Compound	Space group	Case	Theory	Remark	Volume per atom [Å³/atom]	observed
PbSn3Ga4	I-42m	at 0.5 GPa	MACE-MPA-0 (machine-learned potential)	-	24.3	-
Sn4LiNaAs4	P2/m	-1.6% biaxial strain in the (001) plane	DFT-PBE	-	25.1	-
Zn2PH	P-6m2	at 6 GPa	DFT-PBEsol	-	14.7	-
Ga8MnLu2	P4/mmm	-	DFT-PBE	-	18.1	-
silver	-	-	DFT-PBE	-	17.8	volume 17.05 Å³/atom (293 K, diffraction)
HfCe2O6	Immm	-	PET-OMat-S (machine-learned potential)	-	12.6	-
ZnCd2SeTe2	P3m1	-0.75% biaxial strain in the (0001) plane	PET-OMAD-S (machine-learned potential)	-	29.8	-
CuNb2	P4/mmm	-	DFT-PBE	-	18.2	-
BaSr2Sb2	Cmc21	-	PBE+D3	doubtful: it relaxed to a cell whose proportions differ from the given one's by over 8%	41.0	-
Mo7WN8	P-6m2	-	PET-OMat-S (machine-learned potential)	-	10.1	-
SnSiGe2	C2/m	+1% biaxial strain in the (001) plane	DFT-PBE	-	26.0	-
Ga7P4As2Sb	Cm	-	GFN1-xTB (tight binding)	-	23.7	-
TaTi5C4Si2	P-3m1	-	DFT (LDA)	-	11.7	-
SrCaTa2O6	Imm2	-	DFT-PBEsol	-	12.6	-
spinel magnesium gallate	-	-1% biaxial strain in the (001) plane	DFT-PBE	-	10.7	-
barium dititanate	C2/m	-	SevenNet-0 (machine-learned potential)	-	13.2	volume 12.68 Å³/atom (diffraction)